Computed values

Task: estimate the PET-OMAD-S (machine-learned potential) result for AgK<sub>2</sub>Cs<sub>3</sub>Sb<sub>2</sub> (R-3m, rhombohedral).
Answer: volume 40 Å³/atom

Task: estimate the r²SCAN result for Nb<sub>2</sub>TiBaO<sub>8</sub> (P-3m1, trigonal) (under uniaxial strain of +3% in the [11-20] direction).
Answer: volume 17 Å³/atom

Q: What does DFT-LDA give for BaGeF<sub>6</sub> (Fm-3m, cubic)?
A: The volume is 20 Å³/atom.
Experiment gives BaGeF6 (R-3m) a volume of 13.63 Å³/atom (diffraction).

Task: estimate the GGA-PBEsol result for Mn2FeGa (F-43m) (remark: doubtful).
Answer: volume 11 Å³/atom

Q: What does mBEEF give for NbBaSbO<sub>6</sub> (Cm, monoclinic)?
A: The volume is 16 Å³/atom.

Task: estimate the TM result for B2 InPd.
Answer: volume 17 Å³/atom

Task: estimate the r²SCAN+D3(BJ) result for Zn<sub>5</sub>CdMgTe<sub>7</sub> (R3m, rhombohedral).
Answer: volume 30 Å³/atom

Task: estimate the AM05 result for Na4HF3 (Pm-3m).
Answer: volume 13 Å³/atom

Task: estimate the optB88-vdW result for Y<sub>4</sub>AsBiSb<sub>2</sub> (Cmmm, orthorhombic) ((001)-plane biaxial strain: -3.6%).
Answer: volume 28 Å³/atom

Task: estimate the GGA-PBEsol result for Co<sub>4</sub>Mn<sub>3</sub>Ge (I4/mmm, tetragonal) ((100)-plane biaxial strain: -0.8%).
Answer: volume 11 Å³/atom

Q: What does optB86b-vdW give for KCu4P3 (R-3m)?
A: The volume is 17 Å³/atom.

Q: What does PET-OMat-S (machine-learned potential) give for TlRb<sub>2</sub>I<sub>3</sub> (Immm, orthorhombic) ((001)-plane biaxial strain: +0.75%)?
A: The volume is 50 Å³/atom.

Task: estimate the GGA-PBEsol result for hcp Ca.
Answer: volume 41 Å³/atom
Measurements on Ca (Fm-3m) find a volume of 43.34 Å³/atom (diffraction).

Task: estimate the OFR2 result for ZrVNb2N4 (P3m1).
Answer: volume 10 Å³/atom

Task: estimate the N12 result for MgAg2 (C2/c).
Answer: volume 17 Å³/atom

Task: estimate the r²SCAN result for TiHfGe<sub>2</sub>O<sub>8</sub> (I-4, tetragonal) (4 GPa).
Answer: volume 10 Å³/atom